## CrZn₂N₃ (space group Cmc2₁)
DFT (r2SCAN) results
absolute value of the nuclear quadrupole coupling constant of chromium: 13.6 MHz
highest ν_NQR(Cr): 6.82 MHz

## BaRhPdSb2 (space group P4/nmm)
DFT (r2SCAN) results
5d-projected local density of states at the Fermi level per eV per barium atom: 0.44
4d-projected local density of states at the Fermi level per eV per rhodium atom: 0.55
4d-projected local density of states at the Fermi level per eV per palladium atom: 0.36
5s-projected local density of states at the Fermi level per eV per antimony atom: 0.047
5p-projected local density of states at the Fermi level per eV per antimony atom: 0.49

## Ca2MgMoN4 (space group Pmn21)
DFT (r2SCAN) results
mean Bader atomic volume of calcium: 13.2 Å3
mean Bader atomic volume of magnesium: 5.7 Å3
mean Bader atomic volume of molybdenum: 12.1 Å3
mean Bader atomic volume of nitrogen: 19.5 Å3

## VNbCa₂O₆ (space group P2₁/c)
r²SCAN+U shifted to the HSE06 gap results
calculated energy difference ΔE (absorption onset minus band gap): 0.34 eV
lowest photon energy with direct absorption coefficient α_dir ≥ 10 μm⁻¹: 2.77 eV
linear absorption coefficient (direct transitions, 589 nm): 0.00 per μm
ideal solar cell efficiency for a 0.5 μm thick absorber with direct absorption only: 8.1 %

## Ba₂As₂Se₅ (space group Cc)
r²SCAN+rVV10 results
volume: 31.8 A^3/atom
lab value: Ba2As2Se5 (P21): volume 29.21 Å³/atom (293 K, diffraction)

## ScAgBaS₃ (space group Cmcm)
r²SCAN with spin–orbit coupling results
magnitude of the valence-band spin splitting: 0.00 meV
linear-in-k valence-band spin-splitting parameter: 0.00 eV Å
conduction-electron spin splitting: 0.00 meV
spin-splitting coefficient αCB: 0.00 eV Å

## BiLi₂Fr (space group Pmmn)
r²SCAN+rVV10 results
average Bader charge of Fr: 0.64 e
average Bader charge of Li: 0.85 e
average Bader charge of Bi: -2.35 e

## AlBiCl₆ (space group P2₁/c)
r²SCAN+rVV10 results
B/G ratio: 1.56
speed of sound (longitudinal): 2.53 km/s
transverse speed of sound: 1.48 km/s
average speed of sound: 1.65 km/s
T_Debye: 161 K
κph,min: 0.33 W m-1 K-1